| compound | space group | case | method | remark | mean atomic volume [Å3/atom] | lab value |
|---|---|---|---|---|---|---|
| AgAlSiTeSe3 | P1 | - | PET-OMAD-S (machine-learned potential) | - | 25.3 | - |
| GeHf3C3Sn | Amm2 | - | BEEF-vdW | - | 19.0 | - |
| Li2ZnGeSe4 | I-42m | - | PET-OMat-S (machine-learned potential) | - | 23.7 | Li2ZnGeSe4 (Pc): volume 23.15 Å³/atom (296 K, diffraction) |
| ordered K0.5Na0.5BaBr3 | R3 | ε_biax = +0.75% in the (0001) plane | r²SCAN+SOC | - | 39.7 | - |
| Cs2BrClF2 | I4mm | - | PET-MAD-S 1.6 (machine-learned potential) | - | 30.2 | - |
| Pd5Ge | C2/m | - | DFT (r2SCAN) | - | 14.9 | - |
| ordered Ti2Mo0.5W0.5Al3 | C2/m | - | DFT (PBEsol) | - | 15.4 | - |
| Cu3Ni3Sn2 | Fmmm | - | HISS+SOC | doubtful: it relaxed to a cell whose proportions differ from the given one's by over 8% | 13.2 | - |